DFT results

- Ti3WNi2Al6 (space group P2/m): PET-OMat-S (machine-learned potential) lowest zone-centre optic mode frequency (negative when imaginary) 72.20 cm^-1
- In$_{2}$AlP$_{3}$ (space group No. 119), using the In$_{2}$AlAs$_{3}$ cell parameters: HSE06@PBE calculated band-gap energy 1.35 eV
- SrFBr (space group No. 129), using the SrFCl cell parameters: rev-vdW-DF2 electron band mass 0.48 m₀
- Al$_{2}$B$_{2}$As$_{3}$P (space group No. 187): r²SCAN+D3(BJ) calculated band-gap energy 0.00 eV
- In6N5P (space group P3m1): DFT-PBEsol (remark: doubtful) D(E) averaged from about 0.4 eV below to about 0.4 eV above E$_{F}$ 0.064 states/eV per atom
- Co$_{6}$PbSb (space group No. 123): DFT-PBE (remark: doubtful) E$_{f}$ 0.35 eV/atom
- SrTi$_{2}$ZrO$_{6}$ (space group No. 123): DFT-PBEsol (remark: doubtful) net magnetization 0.00 μB/atom
- InGa$_{2}$N$_{3}$ (space group No. 119), +2% [001] uniaxial strain: GFN1-xTB (tight binding) V/N 14.3 Å^3/atom
- TiNbCo$_{4}$ (space group No. 216), biaxially strained by +1.5% in the (110) plane: revPBE D(E) averaged from about 0.2 eV below to about 0.2 eV above E$_{F}$ 1.547 states/eV per atom
- Pb2ZrSnO6 (space group P4/mmm): AM05 V/N 13.9 Å^3/atom
- Sc2Se2Te, sheet, +3.6% biaxial strain in its plane: DFT-PBEsol ionization energy 5.86 eV
- cubic perovskite BaTiO$_{3}$, biaxially strained by -1.5% in the (001) plane: DFT-PBEsol (remark: doubtful) direction-averaged hole mass m$_{h}$ (harmonic mean) 1.131 m₀
- MgTe (space group No. 194), at a pressure of 2 GPa: HSE06@PBE calculated band-gap energy 1.33 eV [experiment: MgTe (F-43m) at ambient pressure: band gap = 3.6 eV]
- Mn3SnC (space group Pm-3m): DFT-PBE V/N 11.8 Å^3/atom
- delta′-NbN (space group P63/mmc): DFT-PBE D(E) averaged from about 0.2 eV below to about 0.2 eV above E$_{F}$ 0.205 states/eV per atom, average electron speed at the Fermi level 4.497 10⁵ m/s, ħω_p (directional average) 3.299 eV, ħω_p,ab 3.070 eV, ω$_{p}$ ∥ c 3.715 eV, ρ$_{0λ}$ averaged over transport directions 21.89 10⁻¹⁶ Ω m² [experiment: NbN (Fm-3m): plasma energy = 10.6 eV (film, ellipsometry), plasma energy = 7.17 eV (film, 295 K, Drude-Lorentz fit to published optical spectra), plasma energy = 8.89 eV (film, Drude-Lorentz fit to a published dielectric function)]
- ZrTa$_{6}$C$_{7}$ (space group No. 166): DFT-PBE D(E) averaged from about 0.4 eV below to about 0.4 eV above E$_{F}$ 0.291 states/eV per atom